Calculated properties

1. CoPtPdCu in F-43m: DFT (LDA) magnetic moment 0.63 μB per atom
2. C40 TiSi2 in #180, +1.5% uniaxial strain along [1-100]: DFT (LDA) density of states within about 0.2 eV of the Fermi level 0.416 states/eV per atom
3. PdIn3Bi3 in I4mm: DFT (LDA) (remark: doubtful: it includes the strain energy of another functional's geometry) formation energy -0.05 eV per atom
4. BaGd2Se3 in C2/m, +1.6% biaxial strain in the (100) plane, other dimensions held: DFT-PBEsol density of states within about 0.4 eV of the Fermi level 1.912 states/eV per atom, largest spin moment on one atom 6.885 μB, energy relative to the unstrained cell 6.372 meV/atom, mean in-plane stress, positive in tension 2.216 GPa
5. C8H5FN2O6 in #2: rVV10 bulk modulus 12 GPa
6. As1 Co1 Pt1 in #129: DFT-r2SCAN formation energy -0.12 eV per atom
7. C26H12Br4GaS14 in #11, -0.8% biaxial strain in the (001) plane: HSE06+D3(BJ) calculated band gap 0.00 eV
8. Ge1 Li1 Nb1 Ru1 in #216: DFT-PBEsol elastic constant C44 119.5 GPa, Poisson's ratio (Hill average) 0.301, longitudinal speed of sound in a polycrystal 6.001 km/s, transverse speed of sound in a polycrystal 3.204 km/s, elastic Debye temperature 443.7 K
9. Fe2 Pd7 Pt3 in #12, on the lattice of Fe2Pt3Ni7: DFT-HSE06 density of states within about 0.4 eV of the Fermi level 0.443 states/eV per atom, spin polarisation near the Fermi level -40.26 %, largest spin moment on one atom 3.657 μB
10. Ag3 F7 Fe1 in #65, +1.8% shear strain between [100] and [001]: DFT-r2SCAN mean distance to the nearest neighbour 2.068 Å, shortest distance from Fe to its first shell of neighbours 1.920 Å, longest distance from Fe to its first shell of neighbours 1.951 Å
11. Ag2 Al1 S1 Sc1 Te3 in #1: MACE-MPA-0 (machine-learned potential) bulk modulus 35 GPa
12. Mg1 Os2 Ta1 in #123: optPBE-vdW reflectance at 589 nm 53.55 %, refractive index at 589 nm 4.845, extinction coefficient at 589 nm 2.750, refractive index at 193 nm 1.388, extinction coefficient at 193 nm 2.560
13. C3H9ClSi in P21/m, +1% biaxial strain in the (100) plane: HSE06+D3 lattice constant a 6.241 Å, lattice constant b 7.697 Å, lattice constant c 6.626 Å, density 1.134 g/cm³, mean distance to the nearest neighbour 1.218 Å, shortest distance from Cl to its first shell of neighbours 2.100 Å; vs observed: C3H9ClSi (P21/m): a = 6.292, b = 7.735, c = 6.745 Å (single crystal, 157 K, single-crystal X-ray diffraction, on the paper's own axes)
14. CrPt4 in I4/m, on the lattice of CrRh4: EV93 density of states within about 0.2 eV of the Fermi level 1.113 states/eV per atom
15. Ga1 Ti1 Zn1 Zr1 in #119, -3.6% biaxial strain in the (001) plane, other dimensions held: v2-sregTM density of states within about 0.2 eV of the Fermi level 0.735 states/eV per atom, mean Fermi velocity 3.520 10⁵ m/s
16. Be1 Cd1 Se1 Te1 in #160: PBEsol+D3(BJ) volume 24.0 Å³ per atom
17. Al5 Cu1 Rh4 in #123, -2.4% biaxial strain in the (001) plane: DFT-r2SCAN volume 12.8 Å³ per atom
18. Cd3 Te4 Zn1 in #12: DFT-PBEsol volume 25.9 Å³ per atom
19. In2 O1 S5 Si2 in #8: DD-r²SCANH calculated band gap 2.35 eV
20. Mg1 Pb1 Se2 in #12: DFT-HSE06 calculated band gap 1.22 eV
21. γ2-CoZn13: MACE-MPA-0 (machine-learned potential) volume 14.5 Å³ per atom; vs observed: volume 14.32 Å³/atom (diffraction)
22. LaGdNi4Ga2 in P-6m2, at 12 GPa: TM density of states within about 0.2 eV of the Fermi level 0.541 states/eV per atom, spin polarisation near the Fermi level 1.30 %, largest spin moment on one atom 6.789 μB
23. Cl1 I1 P1 Sb1 Sr4 in #1: DFT-r2SCAN formation energy -1.72 eV per atom
24. Ca5 Mg1 S1 Te5 in #8, -0.75% biaxial strain in the (100) plane: DFT-r2SCAN volume 29.8 Å³ per atom